First-principles data

GGA-PBEsol run on Zr2GeSiO8 (space group I-4), (110)-plane biaxial strain: +1.5% finished: atomic volume = 10 Å^3/atom
PET-OMat-S (machine-learned potential) run on Hf2ZrSiO8 (space group I-4m2), +1.5% biaxial strain in the (001) plane finished: atomic volume = 12 Å^3/atom
MACE-MPA-0 (machine-learned potential) run on TaCr5N6 (space group P-6m2), (0001)-plane biaxial strain: -3% finished: atomic volume = 8 Å^3/atom
PBE+D2 run on Al4TeSe2S (space group P3m1) finished: atomic volume = 25 Å^3/atom
GGA-PBEsol run on CaZnTe2Se8 (space group I-4), at 4 GPa finished: atomic volume = 24 Å^3/atom
PET-OMat-S (machine-learned potential) run on CSiO4 (space group P63) finished: atomic volume = 12 Å^3/atom
LAK run on rock-salt CsCl (space group Fm-3m) finished: atomic volume = 42 Å^3/atom [experiment: volume = 43.24 Å³/atom (diffraction)]
PET-OMAD-S+D3(BJ) (machine-learned potential) run on chalcopyrite CuGaSe2 (space group I-42d), +0.5% uniaxial strain along [001] finished: atomic volume = 21 Å^3/atom [experiment: unstrained CuGaSe2 (I-42d): volume = 21.76 Å³/atom (293 K, diffraction)]
GGA-PBE run on TaNbN2 (space group C2/m), (001)-plane biaxial strain: -3% finished: atomic volume = 10 Å^3/atom
CHGNet 0.3.0 (machine-learned potential) run on cubic lead hafnate finished: atomic volume = 14 Å^3/atom [experiment: PbHfO3 (Pbam): volume = 14.10 Å³/atom (100 K, diffraction)]
GGA-PBE run on MgZn4CdO6 (space group P3m1), +0.8% biaxial strain in the (0001) plane finished: atomic volume = 13 Å^3/atom
DFT-LDA run on WC-type TaC (space group P-6m2) finished: atomic volume = 11 Å^3/atom [experiment: TaC (Fm-3m): volume = 11.04 Å³/atom (diffraction)]
TPSS run on strontium oxide (space group P63/mmc), initialized in the P63/mmc phase finished: atomic volume = 21 Å^3/atom [experiment: SrO (Fm-3m): volume = 14.99 Å³/atom (diffraction)]
GGA-PBEsol run on Hf2Zr3O10 (space group R-3m), (0001)-plane biaxial strain: +1% finished: atomic volume = 11 Å^3/atom
GGA-PBEsol run on copper indium diselenide (space group R3m), [11-20] axis strained uniaxially by +1% finished: atomic volume = 24 Å^3/atom [experiment: unstrained CuInSe2 (I-42d): volume = 24.26 Å³/atom (diffraction)]
PET-MAD-S 1.6+D3(BJ) (machine-learned potential) run on Y2Ga2AlInN6 (space group P1), (001)-plane biaxial strain: +1.6% finished: atomic volume = 14 Å^3/atom